Computed values

epsilon1-Cu3Ge (Pmmn), +3% biaxial strain in the (010) plane by PBEsol+D3(BJ) → D(E) averaged from about 0.2 eV below to about 0.2 eV above E_F 0.281 states/eV per atom
IrSnTe (P21/c), -3% biaxial strain in the (001) plane by PET-OMat-S (machine-learned potential) (remark: without LO-TO splitting) → highest-frequency Γ mode without LO–TO splitting 235 cm⁻¹
AlB2-type MgB2 (P6/mmm) by r2SCAN+D3(BJ) → volume 9 Å^3/atom [measured: volume = 9.68 Å³/atom (diffraction)]
H1 Hf3 Sn1 (Pm-3m) by optB88-vdW → calculated band gap E_g 0.0 eV
As4Se3 (R-3m), +1.5% uniaxial strain along [1-100] by BEEF-vdW → ΔE vs. the undeformed cell 1.205 meV per atom, axial stress under uniaxial loading (tensile positive) 1.041 GPa
In2Bi2Se5 (P-3m1), -4.5% biaxial strain in the (0001) plane by HSE06+D3(BJ) → ΔE vs. the undeformed cell 28.78 meV per atom, mean in-plane normal stress in the tension-positive convention -3.939 GPa
Mg1 Rh1 Zn1 (Imma) by PBEsol → v_L (polycrystal) 5.378 km/s, isotropic aggregate V_S 2.900 km/s, θ_D^el 387.0 K
Cl1 F6 K1 (R-3) by rMS-RPBEl (remark: doubtful) → enthalpy of formation -1.0 eV atom⁻¹